Computed values

Ag2GeTe2Se (Cmc21, No. 36), temperature: 600, bands: hse06, carriers: holes, doping: 19 | phonons at Γ and the response to a field (r2SCAN+rVV10) | total (electronic + ionic) dielectric constant passed to AMSET: 15.9 | effective POP energy: 19 meV
Tl2GaGe2Si2BO12 (C2/c, No. 15) | HSE06 hybrid DFT | calculated bandgap energy: 5.57 eV
NbMoCH (I-4m2) | r2SCAN meta-GGA | atomic volume: 10.1 Å3/atom
ScPt2Si (Cmcm) | r2SCAN meta-GGA | Allen-Dynes logarithmic average frequency ωln calculated with the r2SCAN functional: 12.0 meV | twice the first moment of the Eliashberg function α²F(ω) in r2SCAN: 131 meV²
PbSn3O8 (Immm, No. 71) | r2SCAN+rVV10 | atomic volume: 12.4 Å3/atom
Sc2AsTe (P63/mmc, No. 194) | r2SCAN+rVV10, from the Fermi surface | average plasma frequency ωp: 3.29 eV
MnHf2S4 (Fd-3m) | r2SCAN meta-GGA | maximum magnetic moment on an individual atom: 3.97 μB | saturation magnetisation μ_0M_s: 0.34 T | magnitude of the spin polarisation of the Fermi-level density of states: 4 % | E(lowest non-FM order) − E(FM): 8 meV per magnetic atom
PdBi2 (Fm-3m) | r2SCAN+rVV10 | formation energy per atom: -0.22 eV per atom
B2 WMo (Pm-3m) | r2SCAN meta-GGA | incompressibility: 298 GPa
NbBO4 (I41/amd), neutral O vacancy | r2SCAN with the RPA's correction | RPA-corrected E_vac (most electronegative element): 5.32 eV
LaCu4P3 (P4/nmm) | r2SCAN meta-GGA | atomic volume: 15.4 Å3/atom [observed: volume = 15.40 Å³/atom (90 K, diffraction)]
Y4Cu2Cd3 (P2/m) | isotropic Eliashberg theory in r2SCAN | Tc (isotropic Migdal–Eliashberg): 0.9 K